Simulation summary

SiGe₄C [P3m1, no. 156], uniaxial strain ∥ [11̄00]: +2.25%; LDA+SOC; near-Fermi-level density of states (DOS, window half-width ≈ 0.2 eV) 0.085 states/eV per atom
AuBaGe [P6̄m2, no. 187]; PET-OMat-S (machine-learned potential); atomic volume 28.8 Å³/atom
ZnSn₂Cd₂Se₅ [R3m, no. 160]; LDA; enthalpy of formation -0.36 eV atom⁻¹
alpha-quartz silica [P3₂21, no. 154]; PET-OMat-S+D3(BJ) (machine-learned potential); atomic volume 12.6 Å³/atom [experiment: volume = 12.58 Å³/atom (298 K, diffraction)]
Y3Ni2Au [P4/mmm]; MACE-MPA-0 (machine-learned potential) (remark: without LO-TO splitting); highest Γ-point phonon frequency 147 cm⁻¹
BaAlGeF [P4/nmm]; SevenNet-0 (machine-learned potential); atomic volume 22.8 Å³/atom
CuAuSn [R-3m], on the lattice of CuInSn; HSE06; calculated band gap Eg 0.00 eV
Mo3HfCN3 [P4mm]; HSE06 (remark: doubtful: it includes the strain energy of another functional's geometry); enthalpy of formation -0.38 eV atom⁻¹